Computed values

PET-OMAD-S (machine-learned potential) run on YAlN2 [P3m1], at 3 GPa (remark: without LO-TO splitting) finished: maximum zone-center phonon frequency (no LO-TO splitting) = 717 cm⁻¹
PBEsol run on cubic lithium bismuthide (remark: without LO-TO splitting) finished: maximum zone-center phonon frequency (no LO-TO splitting) = 323 cm⁻¹
r2SCAN run on B2 TiRu [Pm-3m, #221] (remark: without LO-TO splitting) finished: maximum zone-center phonon frequency (no LO-TO splitting) = 228 cm⁻¹
PET-MAD-S 1.6 (machine-learned potential) run on rhombohedral MoTiN2 [R3m, #160] (remark: without LO-TO splitting) finished: maximum zone-center phonon frequency (no LO-TO splitting) = 664 cm⁻¹
rSCAN run on cubic potassium fluoride [Fm-3m, #225], 10 GPa (remark: without LO-TO splitting) finished: maximum zone-center phonon frequency (no LO-TO splitting) = 292 cm⁻¹ [experimental value: KF (Fm-3m) at ambient pressure: highest zone-centre phonon 185.8 cm⁻¹]
PET-MAD-S 1.6 (machine-learned potential) run on Ta2WCN2 [P3m1] (remark: without LO-TO splitting) finished: maximum zone-center phonon frequency (no LO-TO splitting) = 730 cm⁻¹
MACE-MPA-0 (machine-learned potential) run on hexagonal Ti2InB [P63/mmc, #194] (remark: without LO-TO splitting) finished: maximum zone-center phonon frequency (no LO-TO splitting) = 438 cm⁻¹
SevenNet-0 (machine-learned potential) run on β-brass (CuZn) [Pm-3m] (remark: without LO-TO splitting) finished: maximum zone-center phonon frequency (no LO-TO splitting) = 180 cm⁻¹